Computed values

Crystal  Symmetry  System  Functional  Theoretical band-gap energy [eV]  measured
Tl2Te3  C2/c  -  DFT-HSE06  1.1  band gap = 0.7 eV (single crystal, conductivity and Hall effect)
LiSnBO3  P-1  -  DFT-HSE06  3.2  -
Ag2GeS3  Cmc21  -  HSEsol  1.6  optical gap = 2.04 eV (extrapolated as for an indirect gap, at an unstated temperature, by diffuse reflectance, on a polycrystalline sample)
Li2NiCu3  R-3m  -  DFT-r2SCAN  0.0  -
BaZnF4  Cmc21  -  DFT-HSE06  7.2  -
BaThAs2  R-3m  -  DFT-HSE06  0.7  -
Be7BAs3  R3m  -  DFT-r2SCAN  0.0  -
RbAgTe  P63/mmc  -  DFT-HSE06  1.3  -
Tl2Au2HfSe4  P42/nnm  -  DFT-HSE06  1.4  -
Mn3Se2S  P-62m  -  DFT-HSE06  2.1  -
WO3  Pnma  -  DFT-HSE06  2.6  WO3 (γ, monoclinic I): band gap = 2.6 eV (298 K)
CaGdMg2  Fm-3m  -  DFT-PBE  0.0  -
CsBeAuS2  Cccm  -  HSEsol  1.8  -
Rb2CaMnF6  Fm-3m  -  DFT-HSE06  5.2  -
NbBr3Cl  Cc  no spin  r²SCAN+D4  0.7  -
AlN  Fm-3m  -  DFT-r2SCAN  5.5  AlN (P63mc): band gap = 6.1 eV
RbZnAs  P63/mmc  -  HSEsol  1.0  -
LuY2O4Br  R-3m  -  DFT-HSE06  4.7  -
K2Li3InTe4  P42/nnm  -  HSEsol  2.2  -
Rb2NiPdCl6  Fm-3m  -  r²SCAN+rVV10  0.5  -
Nb2Tc  I4/mmm  -  DFT-r2SCAN  0.0  -
Li3CuO2  Pnnm  -  r²SCANh  2.7  -
Cs3InCl6  F-43m  -  DFT-r2SCAN  3.9  -
TlInSe2  Cm  -  DFT-HSE06  2.0  TlInSe2 (I4/mcm): band gap = 1.2 eV (indirect)
6H hexagonal perovskite BaFeO2F  -  -  DFT-HSE06  3.3  -
BaP2N4  P6322  start: r²SCAN  GW (G₀W₀@r²SCAN)  4.6  -
Mg2ZrC2  P-3m1  -  DFT-HSE06  0.4  -
Cs2HfI6  Fm-3m  -  DFT-PBE  2.2  -
demicheleite-(Cl) (BiSCl)  Pnma  -  DFT-HSE06  2.5  band gap = 1.89 eV (experimental value quoted from Springer Materials)
Ti(TeO3)2  P3  -  DFT-HSE06  4.2  -
K2PtSb2  Cmmm  -  DFT-HSE06  0.0  -
CsIn3As2Se2  I-4m2  -  DFT-HSE06  1.1  -